HSE06 predicts that ZrCuSiAs-type ZnLaAsO has a calculated smallest valence-to-conduction band gap at the same k-point of 1.353 eV. Experimentally, it has a band gap of 1.5 eV (tetragonal ZrCuSiAs-type, quoted from earlier work).

RS-DDH gives Sr2Ba2P2O (I4/mmm) (ε_biax = +2% in the (001) plane, all other strains zero) a calculated energy gap of 1.49 eV.